BaInGa3 in I-4m2 (+1% (001) biaxial strain) was studied in r2SCAN, where its lowest zone-centre optic mode frequency (negative when imaginary) equals 51.08 cm-1.

CaPtBr6 in R-3 was studied in r2SCAN, where its mass density equals 5.074 g/cm3, its mean NN distance equals 2.548 Å, its unit cell dimension a equals 6.630 Å, its unit cell dimension c equals 18.43 Å and its average Ca-site bond length (6 nearest neighbors) equals 2.949 Å.

NaLaAuSb in F-43m (keeping the NaLaAuBi lattice) was studied in SCAN, where its calculated bandgap equals 0.47 eV.

Within MS-PBEl, Y2CuAl in Fm-3m is found to have a heat of formation of -0.31 eV/atom.

In3Ga3Sb2P4 in Cm (-1.6% biaxial strain in the (001) plane) was studied in r2SCAN, where its unit cell dimension a equals 15.34 Å, its lattice parameter b equals 4.086 Å, its unit cell dimension c equals 9.945 Å, its mass density equals 5.090 g/cm3, its mean NN distance equals 2.458 Å and its distance from antimony to the closest atom in its first coordination shell equals 2.586 Å.

Within HSE06, CuAl7 in P4/mmm is found to have a volume per atom of 15.7 Å³/atom.

Within sX-LDA, InGa3P2Sb2 in Amm2 is found to have a calculated bandgap of 0.00 eV.

Within r2SCAN, Al5Ga3O12 in P1 is found to have an average distance d_avg from Al to the 6 nearest atoms of 1.927 Å.

Within PET-OMat-S (machine-learned potential), Si5GeSn4 in I-4m2 (at 8 gigapascals) (remark: without LO-TO splitting) is found to have a highest Γ-point phonon frequency of 393 cm-1.

Within TM, VTi2SiC4 in P3m1 (on the lattice of WTi2SiC4) (remark: doubtful: the cell isn't fully relaxed) is found to have a density of states within about 0.2 eV of the Fermi energy of 0.413 states/eV per atom.

Ba2Bi2O5 in P2_1/c was studied in HSE06, where its calculated Eg^dir equals 3.097 eV.

Within r2SCAN, BaSrO4 in Pmmn (superlattice with 2/2 periodicity) is found to have an orientationally averaged effective hole mass (harmonic average) of 1.103 m0.

Within PBEsol, SrCaSn2S4 in P2/m is found to have a volume per atom of 24.5 Å³/atom.

ZrPdSi in P-6m2 was studied in PBEsol, where its bulk modulus K equals 167 GPa.

Within HSE06+D3(BJ), InAlSe2Te in Cm is found to have a volume per atom of 24.6 Å³/atom.

Within PBEsol, Rb2PdAsP in P2_1/m is found to have a G_Hill of 11.70 GPa, an aggregate Young's modulus Y (VRH) of 29.85 GPa, a maximum zone-centre vibrational frequency of the computational cell of 400.3 cm-1, a mixing enthalpy with respect to Cmcm Rb2PdP2 and Cmcm Rb2PdAs2 of 5.935 meV per atom, a Voigt-Reuss-Hill Poisson ratio ν_VRH of 0.275 and an isotropic aggregate VP of 2.927 km s⁻¹.

Li4HF3 in Pm-3m was studied in AM05, where its static dielectric constant equals 9.9.

Ti2Si3C5 in P3m1 was studied in r2SCAN, where its heat of formation equals -0.26 eV/atom.

BaSr3Mg2AsP3 in Cm was studied in PBEsol, where its heat of formation equals -1.04 eV/atom.

Within PET-MAD-S 1.6 (machine-learned potential), Rb2AuCuSe2 in C2/m (uniaxial [100] strain of +2%, laterally clamped) is found to have a strain energy per atom of 1.402 meV per atom and a uniaxial stress (tension positive) of 0.633 GPa.

Within LAK, B7P2As3Sb2 in R3m (remark: doubtful: it includes the strain energy of another functional's geometry) is found to have a heat of formation of 0.04 eV/atom.

TaCr2 in Fd-3m (-2% uniaxial strain along [111]) was studied in BEEF-vdW, where its volume per atom equals 13.8 Å³/atom. In the lab, unstrained TaCr2 (P63/mmc) shows a volume of 14.11 Å³/atom (diffraction).

Within r2SCAN, Mg4Zn2Te3S3 in P1 is found to have an orientationally averaged effective hole mass (harmonic average) of 0.609 m0.

RbCdYBr5Cl in P1 (uniaxial strain ∥ [001]: -1%) was studied in r2SCAN (remark: without LO-TO splitting), where its highest Γ-point phonon frequency equals 248 cm-1.

Within r2SCAN+SOC, B3AlN3As in Amm2 (at 1.5 GPa) is found to have a density of states within about 0.2 eV of the Fermi energy of 0.094 states/eV per atom.

Within HSE06, TiNbCu4Al2 in Pmm2 (remark: doubtful: it includes the strain energy of another functional's geometry) is found to have a heat of formation of -0.11 eV/atom.

Within mBEEF, Mo2Ag2Cu in I4mm (+0.8% uniaxial strain along [001]) is found to have a calculated bandgap of 0.00 eV.

Ti2TaMoNb2C6 in C2 (-0.5% (001) biaxial strain) was studied in r2SCAN+rVV10+SOC, where its density of states within about 0.4 eV of the Fermi energy equals 0.320 states/eV per atom, its strain energy per atom equals 1.067 meV per atom and its average in-plane normal stress (+ tensile, − compressive) equals -3.253 GPa.

NaBeAs in P6_3/mmc was studied in PET-MAD-S 1.6 (machine-learned potential), where its heat of formation equals -0.54 eV/atom.

CsKCd2Cl4Br2 in I4/mmm was studied in PET-OMat-S (machine-learned potential), where its volume per atom equals 31.5 Å³/atom.

Within HSE06, Ta2In in I4/mmm (remark: without LO-TO splitting) is found to have a highest Γ-point phonon frequency of 186 cm-1.

Al4BAs5 in R3m was studied in HSE06, where its electron band mass equals 0.14 m0.